Computed values

When Sn₂Zn₃Se₂Te₃ [Imm2, No. 44] is calculated with PET-OMAD-S (machine-learned potential) (remark: without LO-TO splitting), the top zone-centre optical mode is 161 1/cm.
We ran MACE-MPA-0 (machine-learned potential) on Cu2HgSiSe4 [I-42m] (remark: without LO-TO splitting) and found that its top zone-centre optical mode is 365 1/cm.
When Ti5Au [P4/mmm] is calculated with DFT (PBEsol) (remark: without LO-TO splitting), the top zone-centre optical mode is 266 1/cm.
When In2TeSe [P-6m2] is calculated with BLYP+D3(BJ) (remark: without LO-TO splitting), the top zone-centre optical mode is 214 1/cm.
We ran EAM (force field) on CoCu [Pm-3m] (remark: without LO-TO splitting) and found that its top zone-centre optical mode is 260 1/cm.
When SrPtGa₂Si [I4mm, No. 107] is calculated with PET-MAD-S 1.6 (machine-learned potential) (remark: without LO-TO splitting), the top zone-centre optical mode is 315 1/cm.
When Pb₄H₆Cl₁₀Si₄ [P1̄, No. 2] (external pressure of 1.5 GPa) is calculated with rVV10 (remark: without LO-TO splitting), the top zone-centre optical mode is 1724 1/cm.
We ran DFT (PBEsol) on Cd₂ZnS₂Se [P3m1, No. 156] (external pressure of 1.5 GPa) (remark: without LO-TO splitting) and found that its top zone-centre optical mode is 311 1/cm.
When C₁₄H₁₄B₂N₂O₁₂Pt [P1̄, No. 2] (external pressure of 4.5 GPa) is calculated with rVV10 (remark: doubtful: the cell isn't fully relaxed; without LO-TO splitting), the top zone-centre optical mode is 3422 1/cm.
When PdNi₂ [C2/m, No. 12] is calculated with PET-OMat-S (machine-learned potential) (remark: without LO-TO splitting), the top zone-centre optical mode is 259 1/cm.
When Zr₆CuAuAl₄ [I4/mmm, No. 139] is calculated with DFT (PBEsol) (remark: without LO-TO splitting), the top zone-centre optical mode is 314 1/cm.
We ran DFT-LDA on Cs₂KIrO₆ [Fm3̄m, No. 225] (remark: without LO-TO splitting) and found that its top zone-centre optical mode is 812 1/cm.
When C₁₈H₁₀Cl₂ [P1̄, No. 2] (external pressure of 6 GPa) is calculated with HSE06+D3(BJ) (remark: doubtful: the cell isn't fully relaxed; without LO-TO splitting), the top zone-centre optical mode is 3276 1/cm.
When Li₂KAsI₆ [R3̄, No. 148] is calculated with DFT (PBEsol) (remark: without LO-TO splitting), the top zone-centre optical mode is 264 1/cm.
We ran DFT (PBEsol) on NiSiP2 [P-4m2] (remark: without LO-TO splitting) and found that its top zone-centre optical mode is 528 1/cm.
We ran DFT (PBEsol) on Sr₂LaTaO₆ [R3̄, No. 148] (remark: without LO-TO splitting) and found that its top zone-centre optical mode is 767 1/cm.
When HgMoIr₂ [P4/mmm, No. 123] is calculated with PET-MAD-S 1.6 (machine-learned potential) (remark: without LO-TO splitting), the top zone-centre optical mode is 225 1/cm.
When Lu2CS [R-3m] is calculated with PET-MAD-S 1.6 (machine-learned potential) (remark: without LO-TO splitting), the top zone-centre optical mode is 487 1/cm.
When TaTi₅Fe₄Cu₂ [I4/mmm, No. 139] is calculated with EAM (force field) (remark: without LO-TO splitting), the top zone-centre optical mode is 297 1/cm.
We ran HSE06+D3(BJ) on C₁₃H₁₂N₂O₂ [P1̄, No. 2] (external pressure of 3 GPa) (remark: without LO-TO splitting) and found that its top zone-centre optical mode is 3272 1/cm.
We ran SevenNet-0 (machine-learned potential) on Ba₂RuHgN [P4/mmm, No. 123] (remark: without LO-TO splitting) and found that its top zone-centre optical mode is 445 1/cm.
When Sr2PtGe [R3m] is calculated with MACE-MPA-0 (machine-learned potential) (remark: without LO-TO splitting), the top zone-centre optical mode is 163 1/cm.
When GdAlH₆ [R3̄m, No. 166] is calculated with SevenNet-l3i5 (machine-learned potential) (remark: without LO-TO splitting), the top zone-centre optical mode is 1672 1/cm.
When MnFe₂Co₂ [Fmm2, No. 42] is calculated with MEAM (force field) (remark: without LO-TO splitting), the top zone-centre optical mode is 296 1/cm.
When Hf4NbN4 [I4/m] is calculated with HSE06 hybrid DFT (remark: without LO-TO splitting), the top zone-centre optical mode is 586 1/cm.
We ran HSEsol on Sc₂Rh₄PbAl [P4/mmm, No. 123] (remark: without LO-TO splitting) and found that its top zone-centre optical mode is 330 1/cm.
When MnPtS4 [C2/m] is calculated with BEEF-vdW (remark: without LO-TO splitting), the top zone-centre optical mode is 326 1/cm.
We ran PET-OMat-S (machine-learned potential) on YAg3Al2 [Cmmm] (remark: without LO-TO splitting) and found that its top zone-centre optical mode is 381 1/cm.
When ordered GeSe₀.₅Te₀.₅ [Cm, No. 8] is calculated with DFT (PBEsol) (remark: without LO-TO splitting), the top zone-centre optical mode is 181 1/cm.
We ran SevenNet-0 (machine-learned potential) on Sr₃Sc₂ZrO₉ [P3̄m1, No. 164] (remark: without LO-TO splitting) and found that its top zone-centre optical mode is 722 1/cm.
We ran SevenNet-0 (machine-learned potential) on PbMg₂SeTe₂ [P3m1, No. 156] (remark: without LO-TO splitting) and found that its top zone-centre optical mode is 243 1/cm.
We ran DFT (PBEsol) on rock-salt rubidium fluoride [Fm3̄m, No. 225] (-1% axial strain in the [110] direction) (remark: without LO-TO splitting) and found that its top zone-centre optical mode is 151 1/cm. Measurements on unstrained RbF (Fm-3m) find a highest zone-centre phonon of 156 cm⁻¹ (far-infrared reflection).